Benchmark for Ni3S2 (R32)

Volume: calculated: DFT-LDA 12.46 Å³/atom; B3LYP 13.94 Å³/atom; HISS 12.99 Å³/atom; optB86b-vdW 13.22 Å³/atom; PET-OMat-S (machine-learned potential) 13.36 Å³/atom; DFT (PBE) 13.49 Å³/atom; DFT (PBEsol) 12.85 Å³/atom; DFT (r2SCAN) 13.13 Å³/atom; r2SCAN+rVV10 12.98 Å³/atom; PBE0 13.07 Å³/atom; BLYP 14.45 Å³/atom; r2SCANh 12.99 Å³/atom; hybrid DFT (HSE06) 13.08 Å³/atom; PBE+U 16.14 Å³/atom | lab: 13.60 Å³/atom (diffraction)
Lattice constant c: calculated: PBE0 7.04 Å; r2SCAN0 7.445 Å; vdW-DF-cx 7.01 Å; r2SCAN+D3 7.02 Å; B3LYP 7.208 Å; DFT (PBEsol) 7.005 Å; hybrid DFT (HSE06) 7.035 Å; DFT (r2SCAN) 7.058 Å; DFT (PBE) 7.132 Å; LAK 7.223 Å; rev-vdW-DF2 7.066 Å; DFT-LDA 6.931 Å; r2SCANh 7.007 Å; BLYP 7.309 Å | lab: 7.13 Å (heazlewoodite); 7.14 Å (heazlewoodite); 7.119 Å (diffraction); 7.134 Å (heazelwoodite, rhombohedral)
Band gap: calculated: revPBE 0.00 eV; r2SCAN-L 0.00 eV; DFT (PBEsol) 0.00 eV; rSCAN 0.00 eV; DFT (PBE) 0.00 eV; WC 0.00 eV; rev-vdW-DF2 0.00 eV; hybrid DFT (HSE06) 0.00 eV; DFT-LDA 0.00 eV; RPBE 0.00 eV; DFT (r2SCAN) 0.00 eV; LDA (VWN) 0.00 eV; LAK 0.00 eV; PBEsol+DMFT 0.00 eV | lab: 0 eV (a metal, no gap)